monoclinic CdCu2GeTeS3(010) (No. 8) | r²SCAN | r2SCAN molecular adsorption energy of H2: -0.06 eV
monoclinic La6As5Se(131) (No. 12) | GGA-PBEsol | surface energy γ: 0.66 J m⁻²
orthorhombic IrMo2B2 (No. 58) | GGA-PBEsol | formation energy per atom: -0.46 eV/atom
antifluorite Na2O | r²SCAN | formation energy per atom: -1.36 eV/atom [expt.: formation enthalpy -414.22 kJ/mol, or -1.431 eV/atom (298.15 K)]
tetragonal PbLi2GeS4 (No. 121), neutral S vacancy (VS), S-rich | r²SCAN | E_f: 1.97 eV
RbAg2CuTe2 (C2/m) | r2SCAN+rVV10 | crystallographic density Dx: 6.35 g/cc | decomposition energy (negative if stable): 18 meV atom⁻¹ | cohesive energy: 3.12 eV/atom
orthorhombic Cu3Pd2La3(010) (No. 63) | RPBE | ΔE_O (RPBE): -2.11 eV | adsorption energy of OOH calculated with the RPBE functional: 1.84 eV | E_ads(O) − E_ads(OOH) (RPBE): -3.95 eV
rhombohedral CaZnC2O6 (No. 148) | r²SCAN | shear modulus G: 42 GPa | modulus of elasticity in tension: 111 GPa
orthorhombic AlCdSbTe(010) (No. 31), against: water | r2SCAN+rVV10 | ionisation potential from a semi-local functional: 5.06 eV | EA (semi-local DFT): 3.62 eV
CaMnO3 (Pnma), (121) surface | r2SCAN+U+rVV10 | valence band maximum below the vacuum level: 6.57 eV
hexagonal SnAlZr4C2(20-21) (No. 187) | r²SCAN | surface energy γ: 1.78 J m⁻²
monoclinic SnZnAg2SeS3 (No. 8) | r²SCAN | theoretical energy band gap: 0.49 eV
cubic Ga2Ti6O (No. 225) | r²SCAN | net spin moment: 0.00 Bohr magnetons per atom
orthorhombic MnHfSi (No. 62) | r²SCAN | shear modulus G: 105 GPa | modulus of elasticity in tension: 251 GPa
hexagonal ordered Hf0.75Zr0.25N(10-11) (No. 194) | r²SCAN | surface energy γ: 2.23 J m⁻²
monoclinic Y4C7 (No. 14) | HSE06 with spin-orbit coupling | theoretical energy band gap: 0.30 eV
orthorhombic InZnAgSe3 (No. 20) | HSE | volume: 26.4 Å3/atom
Ba2SiTe2S2 (P21/m), (011) surface | HSE06, as a correction to r2SCAN+rVV10 (remark: about 0.7 eV more on a face of like energy; the crystal distorts in a learned potential) | HSE06 ionisation potential (IP): 4.60 eV | depth of the HSE06 conduction band edge below the vacuum level at the most stable surface: 2.51 eV
monoclinic CuYTe2 (No. 12) | r2SCAN+rVV10 | shear modulus G: 23 GPa | modulus of elasticity in tension: 59 GPa
Li2Mg2Si4O11 (P-1) | a hybrid's calculation of manganese's light (HSE06 ΔSCF on r2SCAN+U's structure, scaled to measurement) | Mn²⁺ emission energy: 1.796 eV
monoclinic CaMn3P4O14 (No. 14) | r2SCAN+U | compression modulus: 91 GPa
triclinic WMnMg2O6 (No. 2) | r2SCAN+U | volume: 11.3 Å3/atom
TlCu2TaS4 (Ama2) | HSE | theoretical smallest valence-to-conduction band separation at the same k-point: 2.78 eV | theoretical fundamental gap including spin–orbit effects: 2.46 eV
LaCu2Ge2 (I4/mmm), (104) surface | r²SCAN | surface energy γ: 1.13 J m⁻²
rhombohedral InCu3O6 (No. 166) | r2SCAN+rVV10 | shear modulus G: 23 GPa | modulus of elasticity in tension: 61 GPa
tetragonal GaMn3Cr2 (No. 123) | r²SCAN | volume: 14.4 Å3/atom
La3InC (Pm-3m) | r2SCAN+rVV10 | formation energy per atom: -0.46 eV/atom
hexagonal Y2Ge (No. 189), compare: mixture | RPBE against the same mixture relaxed again | RPBE reaction energy for formation from the competing phases: 75 meV atom⁻¹
rhombohedral Ir2Ge3 (No. 167) | r²SCAN | volume: 18.0 Å3/atom
Ca2Rh12Sb7 (P-6) | r²SCAN | formation energy per atom: -0.58 eV/atom
scheelite ThGeO4 | r²SCAN | formation energy per atom: -3.01 eV/atom
rhombohedral YLaO2 (No. 166), neutral O vacancy (VO), O-rich | r²SCAN | E_f: 6.79 eV